Relaxed structures from a DFT study of Ru on Si's site in ZrSiO4 (I41/amd)

They can include metastable forms and reference structures, such as a clean host or a free molecule. Learned potentials proposed many of the starting structures, and made any amorphous part.

A periodic cell (O64RuSi15Zr16, charge +3, atomic moments summing to 0.9 μB), relaxed in r2SCAN with forces of up to 0.44 eV/Å left:
96
Lattice="6.6226 -6.6226 5.988 6.6226 6.6226 5.988 -6.6226 -6.6226 5.988" pbc="T T T"
O 1.229 -1.684 2.666
O -1.197 -1.609 2.651
Si 0.012 -1.652 3.742
Zr 3.414 1.653 3.752
O 3.367 -2.897 4.174
O 3.307 -0.44 4.165
O 0.005 -2.867 4.816
O 0.018 -0.396 4.786
Zr 0.025 -4.968 5.248
Si 3.323 -1.667 5.238
O 2.235 -4.964 5.629
O -4.542 -4.973 5.652
O -2.079 -4.966 5.677
O 2.088 1.656 5.659
O 4.532 1.654 5.658
O 4.822 -4.959 6.022
O 2.099 -1.661 6.307
O 4.548 -1.659 6.311
Si -3.309 -4.969 6.728
Zr 0.009 -1.674 6.734
Zr 6.623 -1.483 6.707
Si 3.309 1.656 6.736
Zr 6.626 4.807 6.715
Si 3.375 -4.967 6.783
O 6.847 -6.307 7.149
O 0.031 -6.182 7.142
O 0.028 -3.755 7.14
O 6.886 -3.599 7.156
O 6.606 0.475 7.162
O 6.605 2.847 7.165
O -3.36 -6.176 7.819
O -3.367 -3.76 7.818
O 3.33 0.436 7.805
O 3.333 2.875 7.804
O 3.281 -6.184 7.853
O 3.302 -3.753 7.858
Zr -3.298 -8.284 8.228
Zr 3.308 -8.285 8.237
Si -0.009 -4.968 8.205
Ru 6.561 -4.944 8.159
Zr 3.308 -1.649 8.236
Si 6.614 1.66 8.264
O 5.427 -1.699 8.633
O -1.215 -8.259 8.651
O 1.221 -8.282 8.651
O -1.215 -1.676 8.65
O 1.223 -1.659 8.653
O 7.852 -1.626 8.658
O -1.224 -4.968 9.278
O 1.167 -4.963 9.318
O 5.412 1.655 9.332
O 7.843 1.655 9.312
O 5.313 -5.044 9.366
O 7.828 -4.951 9.377
Si 0.003 -8.275 9.721
Si 0.003 -1.662 9.72
Si 6.63 -1.662 9.731
Zr 3.346 1.656 9.716
Zr 9.894 1.658 9.676
Zr 3.146 -4.966 9.762
O 3.315 -9.502 10.152
O 3.307 -7.052 10.165
O 3.313 -2.883 10.164
O 9.935 -2.872 10.151
O 3.32 -0.434 10.151
O 9.987 -0.412 10.164
O 0.003 -9.491 10.804
O -0.003 -7.036 10.783
O -0.008 -2.894 10.787
O 6.615 -2.93 10.759
O 0.005 -0.446 10.802
O 6.625 -0.45 10.806
Zr 0.065 -11.594 11.044
Si 3.316 -8.283 11.226
Zr -0.026 -4.963 11.214
Si 3.317 -1.653 11.226
Si 9.945 -1.646 11.226
Zr 6.602 -4.974 11.373
O 4.501 -4.965 11.642
O 2.047 -4.966 11.668
O 2.084 -8.272 12.293
O 4.535 -8.285 12.3
O 2.084 -1.662 12.291
O 8.717 -1.661 12.29
O 4.534 -1.649 12.303
O 11.168 -1.644 12.302
Si 3.287 -4.967 12.719
Zr 6.627 -1.641 12.721
O 6.589 -6.193 13.161
O 6.589 -3.744 13.159
O 3.289 -6.186 13.79
O 3.29 -3.75 13.791
Zr 3.329 -8.274 14.219
Si 6.599 -4.968 14.214
O 7.849 -4.966 15.243
O 5.394 -4.969 15.311

A periodic cell (O64RuSi15Zr16, charge +4), relaxed in HSE06 with forces of up to 0.19 eV/Å left:
96
Lattice="6.6226 -6.6226 5.988 6.6226 6.6226 5.988 -6.6226 -6.6226 5.988" pbc="T T T"
O 0.443 0.32 1.211
O -1.212 -1.58 2.628
O 1.197 -1.668 2.659
Si -0.022 -1.637 3.741
Zr 3.392 1.659 3.748
O 3.343 -2.886 4.132
O 3.282 -0.436 4.152
O -0.016 -2.854 4.812
O -0.026 -0.366 4.77
Zr 0 -4.968 5.248
Si 3.294 -1.669 5.223
O -4.52 -4.958 5.614
O 2.427 -4.961 5.591
O 4.504 1.658 5.638
O -2.071 -4.968 5.678
O 2.062 1.657 5.652
O 2.072 -1.655 6.3
O 4.515 -1.683 6.305
O 5.059 -4.975 6.402
Si -3.307 -4.962 6.718
Zr -0.014 -1.68 6.737
Zr 6.593 -1.484 6.709
Si 3.287 1.657 6.726
Zr 6.592 4.798 6.711
Si 3.449 -4.965 6.836
O 0.035 -6.171 7.12
O 0.035 -3.763 7.118
O 7.033 -3.623 7.219
O 6.577 0.472 7.156
O 6.577 2.843 7.16
O -3.404 -6.163 7.816
O -3.394 -3.764 7.816
O 3.318 0.445 7.8
O 3.319 2.87 7.801
O 3.225 -6.185 7.877
O 3.246 -3.748 7.884
Ru 6.547 -4.976 8.086
Zr -3.31 -8.282 8.221
Zr 3.277 -8.286 8.236
Si -0.032 -4.966 8.193
Zr 3.278 -1.645 8.236
Si 6.584 1.655 8.257
O -1.229 -8.251 8.643
O -1.229 -1.68 8.643
O 5.408 -1.725 8.615
O 7.82 -1.639 8.646
O 1.189 -8.298 8.65
O 1.19 -1.639 8.651
O 5.24 -5.058 9.131
O -1.258 -4.967 9.256
O 1.117 -4.964 9.332
O 7.746 -4.968 9.324
O 5.4 1.654 9.342
O 7.803 1.653 9.32
Zr 9.843 1.657 9.599
Si -0.023 -8.28 9.726
Si -0.023 -1.652 9.726
Si 6.599 -1.679 9.725
Zr 3.345 1.658 9.694
Zr 3.084 -4.962 9.757
O 3.307 -9.498 10.137
O 9.906 -2.87 10.141
O 3.303 -0.431 10.138
O 9.966 -0.42 10.122
O 3.277 -7.055 10.16
O 3.28 -2.874 10.162
O 6.588 -2.96 10.739
O -0.025 -9.499 10.822
O -0.035 -7.045 10.792
O -0.036 -2.885 10.795
O 6.607 -0.466 10.803
O -0.024 -0.431 10.819
Zr 0.118 -11.588 11.026
Si 3.291 -8.283 11.222
Zr -0.059 -4.966 11.206
Si 3.29 -1.646 11.223
Si 9.917 -1.637 11.211
Zr 6.596 -4.971 11.406
O 4.482 -4.963 11.574
O 2.018 -4.964 11.651
O 2.062 -8.276 12.293
O 4.51 -8.293 12.302
O 2.061 -1.656 12.294
O 8.693 -1.658 12.286
O 4.509 -1.636 12.304
O 11.137 -1.622 12.295
Si 3.279 -4.965 12.671
Zr 6.608 -1.631 12.725
O 6.539 -6.181 13.167
O 6.539 -3.751 13.164
O 3.283 -6.176 13.752
O 3.281 -3.754 13.753
Zr 3.313 -8.271 14.208
Si 6.551 -4.965 14.229
O 7.824 -4.964 15.229
O 5.375 -4.963 15.362

A periodic cell (O64RuSi15Zr16, charge +3, net moment 1 μB), relaxed in HSE06:
96
Lattice="6.6226 -6.6226 5.988 6.6226 6.6226 5.988 -6.6226 -6.6226 5.988" pbc="T T T"
O 0.386 0.366 1.17
O -1.208 -1.589 2.637
O 1.208 -1.698 2.661
Si -0.006 -1.645 3.739
Zr 3.353 1.654 3.735
O 3.356 -2.893 4.143
O 3.283 -0.442 4.154
O -0.013 -2.865 4.813
O -0.005 -0.4 4.796
Zr 0.007 -4.968 5.248
Si 3.302 -1.673 5.225
O -4.502 -4.968 5.607
O 2.382 -4.958 5.591
O 4.495 1.657 5.633
O -2.068 -4.965 5.671
O 2.06 1.655 5.655
O 2.083 -1.664 6.303
O 4.522 -1.678 6.308
O 5.004 -4.942 6.365
Si -3.301 -4.968 6.721
Zr -0.01 -1.675 6.728
Zr 6.603 -1.491 6.706
Si 3.286 1.657 6.726
Zr 6.607 4.84 6.721
Si 3.416 -4.961 6.831
O 0.026 -6.175 7.126
O 0.029 -3.765 7.124
O 7.038 -3.606 7.178
O 6.574 0.478 7.152
O 6.574 2.858 7.152
O -3.363 -6.17 7.813
O -3.38 -3.763 7.811
O 3.317 0.443 7.8
O 3.315 2.871 7.8
O 3.2 -6.186 7.867
O 3.232 -3.748 7.888
Ru 6.489 -4.913 8.091
Zr -3.318 -8.273 8.221
Zr 3.283 -8.28 8.234
Si -0.042 -4.969 8.2
Zr 3.283 -1.649 8.235
Si 6.586 1.669 8.248
O -1.228 -8.263 8.642
O 1.193 -8.299 8.648
O -1.228 -1.681 8.637
O 5.414 -1.733 8.617
O 1.195 -1.645 8.648
O 7.829 -1.618 8.651
O 5.232 -5.168 9.196
O -1.266 -4.963 9.265
O 1.114 -4.964 9.333
O 7.732 -4.942 9.342
O 5.401 1.66 9.335
O 7.809 1.659 9.308
Zr 9.852 1.659 9.606
Si -0.02 -8.287 9.723
Si -0.021 -1.658 9.719
Si 6.609 -1.67 9.726
Zr 3.343 1.659 9.7
Zr 3.096 -4.963 9.757
O 3.308 -9.496 10.137
O 9.911 -2.867 10.14
O 3.313 -0.436 10.135
O 9.975 -0.415 10.131
O 3.275 -7.056 10.158
O 3.286 -2.876 10.163
O -0.018 -9.502 10.817
O -0.032 -7.048 10.788
O -0.032 -2.882 10.796
O 6.577 -2.932 10.762
O 6.608 -0.453 10.801
O -0.022 -0.44 10.806
Zr 0.115 -11.607 11.063
Si 3.295 -8.281 11.221
Zr -0.067 -4.958 11.206
Si 3.298 -1.648 11.223
Si 9.923 -1.637 11.213
Zr 6.599 -4.976 11.366
O 4.482 -4.964 11.587
O 2.021 -4.964 11.653
O 2.07 -8.264 12.292
O 4.513 -8.292 12.3
O 2.07 -1.657 12.291
O 8.697 -1.659 12.283
O 4.513 -1.638 12.304
O 11.141 -1.621 12.299
Si 3.28 -4.965 12.679
Zr 6.608 -1.642 12.721
O 6.547 -6.182 13.161
O 6.55 -3.759 13.158
O 3.285 -6.177 13.759
O 3.286 -3.754 13.76
Zr 3.309 -8.279 14.209
Si 6.559 -4.969 14.23
O 7.824 -4.972 15.241
O 5.38 -4.969 15.364

A periodic cell (O64RuSi15Zr16, charge +2, net moment 2 μB), relaxed in HSE06:
96
Lattice="6.6226 -6.6226 5.988 6.6226 6.6226 5.988 -6.6226 -6.6226 5.988" pbc="T T T"
O 1.202 -1.595 2.642
O -1.22 -1.722 2.67
Si -0.002 -1.655 3.741
Zr 3.485 1.659 3.781
O 3.308 -2.871 4.151
O 3.335 -0.435 4.174
O 0.011 -2.874 4.816
O 0.009 -0.424 4.808
Si 3.318 -1.658 5.236
Zr -0.011 -4.963 5.257
O -2.347 -4.964 5.604
O 4.492 -4.966 5.6
O 2.15 1.658 5.644
O 2.068 -4.964 5.671
O 4.603 1.659 5.67
O -4.962 -4.963 6.311
O 2.106 -1.669 6.316
O 4.542 -1.637 6.304
Si 3.301 -4.964 6.723
Zr 0.006 -1.659 6.727
Zr 6.627 -1.528 6.713
Si 3.358 1.659 6.712
Zr 6.627 4.845 6.713
Si -3.404 -4.964 6.83
O 6.26 -6.306 7.142
O -0.025 -6.17 7.133
O -0.025 -3.757 7.134
O 6.256 -3.624 7.135
O 6.67 0.465 7.153
O 6.67 2.851 7.151
O 3.36 -6.171 7.809
O 3.36 -3.756 7.808
O 3.351 0.447 7.791
O 3.35 2.871 7.791
O -3.232 -6.182 7.881
O -3.23 -3.745 7.881
Ru 6.798 -4.962 8.075
Zr -3.294 -8.276 8.238
Zr 3.315 -8.269 8.225
Si 0.043 -4.964 8.211
Zr 3.315 -1.658 8.225
Si 6.657 1.659 8.245
O -1.203 -8.285 8.644
O 1.225 -8.254 8.638
O 1.224 -1.671 8.639
O 7.824 -1.714 8.63
O -1.203 -1.642 8.645
O 5.402 -1.586 8.658
O -1.126 -4.964 9.334
O 1.271 -4.964 9.271
O 5.433 1.66 9.307
O 7.845 1.66 9.33
O 5.507 -4.961 9.357
O 7.964 -4.961 9.371
Zr 3.384 1.659 9.624
Si 0.014 -8.276 9.715
Zr 3.319 -4.964 9.72
Si 0.014 -1.65 9.716
Si 6.621 -1.651 9.729
Zr 9.908 1.659 9.701
O 3.254 -9.52 10.147
O 3.333 -7.069 10.142
O 3.332 -2.858 10.142
O 3.255 -0.407 10.147
O 9.929 -0.435 10.138
O 9.958 -2.87 10.163
O 0.011 -9.492 10.795
O 0.025 -7.049 10.791
O 0.026 -2.879 10.79
O 6.631 -2.879 10.799
O 0.01 -0.435 10.797
O 6.634 -0.429 10.802
Zr -0.111 -11.586 11.088
Si 3.311 -8.294 11.218
Zr 0.072 -4.964 11.203
Si 3.311 -1.634 11.218
Si 9.941 -1.647 11.224
Zr 6.661 -4.963 11.3
O 2.134 -4.964 11.621
O 4.565 -4.964 11.644
O 2.094 -8.296 12.302
O 4.531 -8.287 12.292
O 11.165 -1.667 12.293
O 2.094 -1.631 12.303
O 4.531 -1.64 12.292
O 8.729 -1.635 12.305
Si 3.342 -4.964 12.713
Zr 6.629 -1.645 12.715
O 6.69 -6.177 13.15
O 6.691 -3.749 13.151
O 3.309 -6.178 13.789
O 3.309 -3.749 13.788
Zr 3.328 -8.275 14.225
Si 6.681 -4.964 14.218
O 5.421 -4.963 15.243
O 7.863 -4.964 15.356

A periodic cell (O64RuSi15Zr16, charge +1, net moment 1 μB), relaxed in HSE06:
96
Lattice="6.6226 -6.6226 5.988 6.6226 6.6226 5.988 -6.6226 -6.6226 5.988" pbc="T T T"
O -1.204 -1.61 2.649
O 1.215 -1.625 2.666
Si -0.001 -1.638 3.743
Zr 3.405 1.655 3.77
O 3.315 -2.869 4.168
O 3.334 -0.433 4.166
O -0.003 -2.861 4.811
O -0.029 -0.42 4.824
Zr 0 -4.965 5.236
Si 3.314 -1.651 5.24
O -2.095 -4.961 5.667
O 2.095 -4.97 5.667
O 4.531 -4.992 5.652
O -4.53 -4.938 5.652
O 2.11 1.659 5.698
O 4.548 1.657 5.677
O 2.093 -1.643 6.31
O 4.53 -1.639 6.317
Si -3.317 -4.964 6.736
Si 3.318 -4.966 6.736
Zr -0.003 -1.669 6.729
Zr 6.62 -1.582 6.711
Zr 6.626 4.898 6.711
Si 3.328 1.659 6.76
O 6.718 -6.222 6.994
O 6.528 -3.707 6.995
O 0.001 -6.179 7.144
O 0 -3.751 7.144
O 6.622 0.452 7.167
O 6.624 2.863 7.167
O -3.323 -6.18 7.812
O 3.343 -6.17 7.829
O -3.342 -3.761 7.829
O 3.324 -3.75 7.812
O 3.333 0.443 7.831
O 3.338 2.877 7.828
Zr -3.309 -8.277 8.235
Zr 3.315 -8.273 8.234
Si 0.001 -4.965 8.212
Zr 3.31 -1.653 8.234
Ru 6.624 -4.964 8.257
Si 6.623 1.658 8.252
O -1.213 -8.254 8.637
O 1.22 -8.248 8.641
O -1.219 -1.682 8.641
O 1.214 -1.676 8.637
O 7.828 -1.698 8.637
O 5.409 -1.683 8.654
O -1.2 -4.965 9.302
O 1.201 -4.965 9.302
O 5.41 1.658 9.322
O 7.836 1.657 9.322
O 7.916 -5.073 9.452
O 5.33 -4.859 9.452
Si 0.002 -8.257 9.711
Si -0.001 -1.674 9.711
Si 6.625 -1.67 9.731
Zr 3.326 1.662 9.741
Zr 9.92 1.654 9.742
Zr 3.219 -4.963 9.758
O 3.32 -9.481 10.145
O 9.926 -0.449 10.145
O 3.304 -7.049 10.16
O 3.29 -2.874 10.154
O 9.942 -2.881 10.16
O 3.309 -0.438 10.156
O 0.002 -9.474 10.772
O 0 -7.039 10.795
O 0.001 -2.891 10.795
O 6.653 -2.889 10.811
O -0.002 -0.456 10.772
O 6.627 -0.447 10.799
Zr 0 -11.588 11.129
Si 3.309 -8.273 11.228
Zr 0.001 -4.965 11.233
Si 3.31 -1.657 11.228
Si 9.937 -1.658 11.228
Zr 6.623 -4.965 11.346
O 2.076 -4.965 11.665
O 4.514 -4.967 11.687
O 2.087 -8.273 12.298
O 4.52 -8.279 12.31
O 2.094 -1.668 12.305
O 4.53 -1.665 12.298
O 8.727 -1.651 12.31
O 11.159 -1.657 12.298
Si 3.295 -4.967 12.748
Zr 6.627 -1.639 12.717
O 6.622 -6.183 13.162
O 6.624 -3.747 13.162
O 3.286 -6.185 13.816
O 3.29 -3.751 13.819
Zr 3.308 -8.281 14.222
Si 6.623 -4.965 14.229
O 5.402 -4.967 15.288
O 7.844 -4.963 15.288

A periodic cell (O64RuSi15Zr16, charge -1, net moment 1 μB), relaxed in HSE06:
96
Lattice="6.6226 -6.6226 5.988 6.6226 6.6226 5.988 -6.6226 -6.6226 5.988" pbc="T T T"
O -1.212 -1.605 2.661
O 1.212 -1.606 2.661
Si 0 -1.637 3.739
Zr 3.3 1.656 3.807
O 3.306 -2.864 4.165
O 3.325 -0.438 4.174
O 0 -2.878 4.794
O 0 -0.468 4.865
Zr 0.001 -4.967 5.243
Si 3.313 -1.654 5.242
O -4.498 -4.966 5.619
O 4.499 -4.967 5.62
O -2.088 -4.967 5.69
O 2.089 -4.967 5.69
O 4.552 1.656 5.685
O 2.124 1.656 5.79
O 2.104 -1.661 6.319
O 4.529 -1.642 6.31
Si -3.33 -4.967 6.745
Si 3.331 -4.967 6.745
Zr 0.001 -1.671 6.718
Zr 6.623 -1.668 6.678
Zr 6.623 4.979 6.678
O 6.624 -6.236 6.85
Si 3.363 1.656 6.794
O 6.623 -3.698 6.851
O 0 -6.176 7.143
O 0 -3.758 7.143
O 6.623 0.438 7.173
O 6.623 2.874 7.173
O -3.362 -6.179 7.823
O 3.362 -6.179 7.824
O -3.361 -3.755 7.823
O 3.362 -3.755 7.823
O 3.376 0.432 7.855
O 3.376 2.88 7.855
Zr -3.325 -8.265 8.237
Zr 3.325 -8.265 8.236
Si 0 -4.967 8.23
Ru 6.622 -4.968 8.236
Zr 3.325 -1.669 8.236
Si 6.623 1.656 8.242
O -1.224 -8.214 8.617
O 1.224 -8.214 8.618
O -1.223 -1.72 8.617
O 1.224 -1.72 8.617
O 5.411 -1.706 8.649
O 7.835 -1.706 8.649
O -1.217 -4.967 9.299
O 1.218 -4.967 9.3
O 5.414 1.656 9.33
O 7.832 1.656 9.33
O 5.354 -4.967 9.623
O 7.892 -4.966 9.622
Si 0 -8.226 9.679
Si 0 -1.708 9.679
Si 6.623 -1.675 9.727
Zr 3.323 -4.967 9.795
Zr 3.328 1.656 9.754
Zr 9.918 1.656 9.755
O 3.318 -9.486 10.153
O 3.298 -7.061 10.162
O 3.298 -2.872 10.162
O 9.948 -2.872 10.162
O 3.317 -0.448 10.153
O 9.929 -0.448 10.153
O 0 -9.465 10.683
O 0 -0.468 10.683
O 0 -7.038 10.788
O 0 -2.896 10.788
O 6.623 -0.433 10.782
O 6.623 -2.843 10.854
Zr 0 -11.59 11.148
Si 3.31 -8.276 11.231
Zr 0 -4.967 11.231
Si 3.31 -1.657 11.23
Si 9.936 -1.657 11.23
Zr 6.623 -4.967 11.313
O 2.071 -4.967 11.672
O 4.499 -4.967 11.778
O 2.095 -8.265 12.298
O 4.52 -8.283 12.308
O 2.095 -1.67 12.299
O 11.151 -1.669 12.298
O 4.519 -1.65 12.308
O 8.727 -1.65 12.307
Zr 6.623 -1.639 12.707
Si 3.26 -4.967 12.782
O 6.623 -6.203 13.18
O 6.623 -3.731 13.18
O 3.247 -6.191 13.843
O 3.248 -3.743 13.843
Zr 3.298 -8.292 14.225
Si 6.623 -4.967 14.224
O 5.387 -4.967 15.268
O 7.859 -4.967 15.269

A periodic cell (O64RuSi15Zr16, charge -2, net moment 2 μB), relaxed in HSE06:
96
Lattice="6.6226 -6.6226 5.988 6.6226 6.6226 5.988 -6.6226 -6.6226 5.988" pbc="T T T"
O -1.193 -1.603 2.633
O 1.242 -1.634 2.701
Si -0.002 -1.638 3.735
Zr 3.262 1.63 3.815
O 3.332 -2.893 4.193
O 3.38 -0.468 4.152
O -0.009 -2.881 4.792
O -0.112 -0.48 4.868
Zr 0.001 -4.968 5.24
Si 3.311 -1.657 5.24
O 4.489 -5.075 5.613
O -4.488 -4.86 5.613
O -2.087 -4.959 5.687
O 2.087 -4.977 5.687
O 4.55 1.648 5.689
O 2.121 1.707 5.808
O 2.074 -1.634 6.285
O 4.499 -1.592 6.329
Si -3.33 -4.966 6.745
Si 3.33 -4.97 6.745
Zr -0.02 -1.666 6.716
Zr 6.597 -1.705 6.666
Zr 6.647 5.016 6.666
O 6.932 -6.278 6.822
O 6.313 -3.657 6.822
Si 3.366 1.671 6.798
O 0.003 -6.177 7.141
O -0.003 -3.759 7.141
O 6.613 0.437 7.168
O 6.633 2.874 7.169
O -3.333 -6.209 7.779
O 3.366 -6.161 7.846
O -3.366 -3.775 7.846
O 3.332 -3.726 7.779
O 3.355 0.448 7.863
O 3.395 2.896 7.857
Zr -3.312 -8.278 8.235
Zr 3.342 -8.249 8.233
Si 0 -4.968 8.234
Ru 6.627 -4.965 8.235
Zr 3.312 -1.658 8.233
Si 6.623 1.655 8.234
O -1.207 -8.235 8.603
O 1.242 -8.197 8.612
O -1.241 -1.738 8.612
O 1.207 -1.702 8.604
O 7.816 -1.709 8.621
O 5.381 -1.678 8.689
O -1.219 -4.977 9.299
O 1.219 -4.958 9.299
O 5.414 1.657 9.327
O 7.831 1.652 9.327
O 7.934 -5.287 9.649
O 5.313 -4.656 9.647
Si 0.015 -8.225 9.67
Si -0.015 -1.711 9.67
Si 6.625 -1.676 9.723
Zr 3.361 -4.943 9.801
Zr 9.924 1.634 9.753
Zr 3.321 1.676 9.751
O 3.34 -9.466 10.135
O 3.245 -2.845 10.14
O 9.907 -0.469 10.135
O 3.323 -7.052 10.169
O 9.922 -2.884 10.168
O 3.29 -0.42 10.181
O 0.046 -9.47 10.66
O -0.045 -0.466 10.66
O -0.007 -7.04 10.779
O 0.006 -2.895 10.779
O 6.631 -0.433 10.781
O 6.733 -2.834 10.854
Zr 0 -11.59 11.191
Si 3.306 -8.273 11.228
Zr 0 -4.968 11.228
Si 3.312 -1.655 11.228
Si 9.94 -1.662 11.228
Zr 6.623 -4.969 11.264
O 2.072 -4.961 11.676
O 4.502 -5.017 11.796
O 2.083 -8.29 12.286
O 4.498 -8.307 12.323
O 2.123 -1.721 12.317
O 4.548 -1.678 12.274
O 8.747 -1.629 12.322
O 11.162 -1.646 12.286
Zr 6.644 -1.647 12.704
Si 3.257 -4.983 12.786
O 6.622 -6.204 13.174
O 6.623 -3.732 13.174
O 3.228 -6.209 13.845
O 3.267 -3.761 13.852
Zr 3.281 -8.31 14.223
Si 6.623 -4.968 14.222
O 5.387 -4.971 15.269
O 7.858 -4.964 15.27

A periodic cell (O64RuSi15Zr16, charge -4), relaxed in HSE06 with forces of up to 0.11 eV/Å left:
96
Lattice="6.6226 -6.6226 5.988 6.6226 6.6226 5.988 -6.6226 -6.6226 5.988" pbc="T T T"
O -1.224 -1.663 2.652
O 1.221 -1.68 2.708
Si -0.029 -1.707 3.753
O 1.302 0.848 3.753
Zr 3.1 1.655 3.788
O 3.442 -0.477 4.149
O 3.305 -2.893 4.167
O 0.008 -2.98 4.772
O -0.254 -0.604 4.924
Zr 0 -5.124 5.205
Si 3.312 -1.661 5.222
O -4.519 -4.996 5.597
O 4.482 -4.954 5.63
O 2.078 -4.996 5.661
O -2.115 -4.935 5.715
O 4.53 1.684 5.665
O 2.101 1.847 5.787
O 2.076 -1.635 6.263
O 4.5 -1.643 6.313
Si -3.383 -4.982 6.739
Si 3.303 -4.961 6.731
Zr -0.019 -1.712 6.722
Zr 6.613 -1.639 6.654
Zr 6.625 5.119 6.712
Si 3.354 1.704 6.765
O 6.541 -3.575 6.92
O 6.659 -6.214 6.968
O -0.012 -6.201 7.131
O 0.02 -3.787 7.129
O 6.567 0.478 7.109
O 6.612 2.892 7.174
O -3.33 -6.191 7.8
O 3.342 -6.18 7.795
O -3.679 -3.769 7.807
O 3.311 -3.737 7.787
O 3.326 0.453 7.806
O 3.402 2.89 7.869
Zr -3.324 -8.256 8.239
Zr 3.327 -8.262 8.22
Si -0.003 -4.983 8.23
Zr 3.37 -1.654 8.222
Si 6.614 1.658 8.213
O -1.219 -8.254 8.605
O 1.249 -8.221 8.635
Ru 7.269 -4.317 8.59
O -1.213 -1.724 8.617
O 1.248 -1.716 8.629
O 5.408 -1.687 8.639
O 7.895 -1.412 8.595
O 1.229 -4.985 9.285
O -1.241 -4.942 9.267
O 5.41 1.597 9.322
O 7.845 1.616 9.279
O 5.441 -4.89 9.386
Si 6.72 -2.051 9.611
Si 0.001 -8.247 9.669
Zr 3.491 -4.959 9.723
Si 0.013 -1.694 9.681
Zr 3.293 1.657 9.733
Zr 9.946 1.657 9.719
O 3.303 -9.494 10.15
O 3.372 -7.068 10.14
O 9.952 -2.816 10.11
O 3.318 -0.437 10.143
O 3.33 -2.863 10.157
O 9.968 -0.409 10.158
O -0.001 -9.48 10.68
O -0.01 -0.446 10.684
O -0.028 -7.035 10.751
O 0.008 -2.881 10.779
O 6.692 -0.587 10.751
O 6.385 -2.882 11.011
Zr 6.636 -5.009 11.145
Si 3.315 -8.278 11.214
Zr -0.015 -4.936 11.197
Si 3.308 -1.647 11.224
Si 9.945 -1.638 11.212
Zr -0.027 -11.6 11.316
O 2.071 -4.963 11.661
O 4.508 -5.006 11.687
O 2.079 -8.203 12.238
O 4.47 -8.399 12.348
O 2.086 -1.656 12.286
O 8.741 -1.675 12.295
O 4.48 -1.595 12.332
O 11.15 -1.645 12.289
Si 3.284 -4.961 12.723
Zr 6.602 -1.687 12.68
O 6.643 -6.246 13.195
O 6.614 -3.747 13.232
O 3.325 -6.174 13.801
O 3.299 -3.741 13.797
Zr 3.268 -8.249 14.211
Si 6.628 -5.001 14.234
O 5.391 -4.998 15.293
O 7.871 -4.986 15.277

A periodic cell (O64RuSi15Zr16, charge -3, net moment 1 μB), relaxed in HSE06 with forces of up to 0.23 eV/Å left:
96
Lattice="6.6226 -6.6226 5.988 6.6226 6.6226 5.988 -6.6226 -6.6226 5.988" pbc="T T T"
O -1.223 -1.649 2.645
O 1.221 -1.698 2.706
Si -0.03 -1.662 3.745
O 1.359 0.726 3.78
Zr 3.153 1.6 3.793
O 3.505 -0.513 4.144
O 3.295 -2.915 4.173
O 0.007 -2.921 4.79
O -0.301 -0.572 4.921
Zr -0.008 -4.974 5.249
Si 3.313 -1.681 5.224
O -4.514 -5.018 5.587
O 4.491 -4.979 5.628
O 2.082 -4.989 5.675
O -2.113 -4.914 5.713
O 4.551 1.654 5.684
O 2.117 1.856 5.762
O 4.485 -1.673 6.335
O 2.064 -1.623 6.257
Zr 6.586 -1.65 6.647
Si -3.376 -5.017 6.733
Si 3.314 -4.965 6.736
Zr -0.041 -1.668 6.723
Zr 6.625 5.109 6.712
Si 3.353 1.706 6.761
O 6.592 -3.596 6.934
O 6.687 -6.212 6.989
O -0.003 -6.188 7.147
O 0.013 -3.766 7.146
O 6.614 0.456 7.159
O 6.622 2.887 7.159
O -3.28 -6.242 7.773
O 3.351 -6.178 7.808
O -3.664 -3.819 7.817
O 3.319 -3.733 7.784
O 3.307 0.46 7.811
O 3.393 2.899 7.86
Zr -3.321 -8.292 8.233
Zr 3.328 -8.258 8.228
Si 0.006 -4.978 8.245
Zr 3.302 -1.649 8.217
Si 6.619 1.676 8.223
Ru 7.392 -4.488 8.508
O -1.21 -8.272 8.585
O 1.233 -8.229 8.63
O -1.24 -1.712 8.626
O 1.214 -1.696 8.625
O 5.369 -1.628 8.658
O 7.818 -1.634 8.659
O 1.238 -4.971 9.295
O -1.231 -4.945 9.283
O 5.405 1.65 9.322
O 7.838 1.641 9.306
O 5.468 -4.894 9.377
Si -0.009 -8.246 9.674
Zr 3.495 -4.962 9.727
Si -0.011 -1.684 9.691
Si 6.588 -1.652 9.72
Zr 9.941 1.643 9.718
Zr 3.293 1.662 9.727
O 3.307 -2.864 10.131
O 9.942 -2.849 10.114
O 3.309 -0.44 10.145
O 9.919 -0.441 10.14
O 3.284 -9.49 10.154
O 3.352 -7.071 10.157
O -0.032 -9.476 10.692
O -0.022 -0.437 10.696
O -0.028 -7.039 10.758
O 0.002 -2.874 10.781
O 6.599 -2.82 10.84
O 6.601 -0.422 10.788
Zr 6.657 -5.017 11.1
Si 3.295 -8.282 11.229
Zr 0.003 -4.936 11.21
Si 3.306 -1.663 11.214
Si 9.93 -1.662 11.211
Zr -0.018 -11.597 11.301
O 2.087 -4.972 11.653
O 4.525 -4.995 11.687
O 2.068 -8.222 12.277
O 2.101 -1.67 12.292
O 4.52 -1.67 12.281
O 8.723 -1.647 12.293
O 11.14 -1.649 12.283
O 4.455 -8.413 12.36
Si 3.293 -4.985 12.721
Zr 6.617 -1.684 12.704
O 6.646 -6.227 13.182
O 6.607 -3.735 13.168
O 3.29 -6.209 13.798
O 3.3 -3.769 13.801
Zr 3.268 -8.288 14.224
Si 6.621 -4.973 14.209
O 5.384 -4.986 15.267
O 7.855 -4.946 15.265
